With PET-OMat-S (machine-learned potential), we obtain for V2Ti4C3N3 (space group P3m1) an average volume per atom of 10 A^3/atom. Calculations on α-molybdenum diboride (space group P6/mmm) with DFT (PBEsol) yield an average volume per atom of 9 A^3/atom. Measurements on MoB2 (P6/mmm) find a volume of 8.36 Å³/atom (diffraction). Calculations on LaYAg3Zn (space group Cm) (-1% biaxial strain parallel to (100)) with DFT (r2SCAN) yield a lattice parameter a of 10.78 angstrom, a lattice parameter b of 4.613 angstrom, a unit cell dimension c of 7.114 angstrom, a calculated density of 7.639 g/cm3, an average distance from each atom to its closest neighbor of 2.834 angstrom and a shortest center-to-vertex distance in the Zn coordination polyhedron of 2.638 angstrom. With vdW-DF-C09, we obtain for Cu3Au-type VPt3 a ΔE_f of -0.5 eV/atom. In the lab, VPt3 (I4/mmm) shows a formation enthalpy of -110 kJ/mol (direct synthesis calorimetry at 1473 K).